Calculated properties

CdZn3S2Se2 (P3m1, trigonal), uniaxially strained by -2.4% along [1-100] by PBE -> mean transverse strain 0.722 %
WSSe, nanosheet, both in-plane lattice constants changed by -2% by HSE06 (remark: doubtful: the step to a band edge, which was taken from another method's bands, may not hold here) -> calculated smallest direct gap 2.790 eV
Rb3BiCl6 (Fm-3m, cubic) by rSCAN -> calculated smallest direct gap 4.428 eV
LaYTa2O8 (C2, monoclinic), (001) biaxial strain, ε∥ = +1.5%, ε⊥ = 0 by PBE -> energy relative to the unstrained cell 4.770 meV/atom, mean in-plane stress, positive in tension 3.631 GPa
PbHgSSe (Pmm2) by PET-OMat-S (machine-learned potential) (remark: without LO-TO splitting) -> highest zone-center phonon 196 cm⁻¹
LiCaIn2 (F-43m, cubic) by PET-MAD-S 1.6 (machine-learned potential) -> shear modulus (Hill average) 4.66 GPa, Young's modulus (Hill average) 13.42 GPa, elastic constant C11 39.59 GPa, elastic constant C12 36.34 GPa, elastic constant C44 9.11 GPa, Poisson's ratio (Hill average) 0.440
GaBCO, sheet by LDA (remark: without LO-TO splitting) -> highest zone-center phonon 1019 cm⁻¹
NbAlN2 (P3m1) by PBE -> calculated band gap 0.00 eV
B2PN, nanosheet, both in-plane lattice constants changed by +3% by GFN1-xTB (tight binding) -> energy relative to the unstrained cell 47.05 meV/atom, mean in-plane stress, positive in tension 6.454 N/m
ZrWTi2Si4 (Pmm2) by PBE -> volume 15.9 Å³ per atom
HfVO4 (I-4m2, tetragonal), initial structure: I-4m2 by revTPSS -> density of states within about 0.2 eV of the Fermi level 0.543 states/eV per atom, spin polarisation near the Fermi level 99.60 %, largest spin moment on one atom 1.032 μB
RbLiTa2O6 (Fm-3m, cubic), under 7.5 GPa pressure by PET-OMat-S (machine-learned potential) -> volume 12.5 Å³ per atom
KMgLuN2 (P-4m2, tetragonal), under 3 GPa pressure by HSE06@PBE -> calculated band gap 2.42 eV
LaYTi2O6 (P-3m1, trigonal) by PBE -> magnetic moment 0.04 μB per atom
tetragonal Pt2Si by PBE -> volume 15.8 Å³ per atom; vs experiment: volume 15.49 Å³/atom (diffraction)
HfO2 (Pca21), +1.6% biaxial strain in the (010) plane by PBEsol -> hole mass (harmonic mean over directions) 2.239 m_e, energy relative to the unstrained cell 6.731 meV/atom, mean in-plane stress, positive in tension 6.299 GPa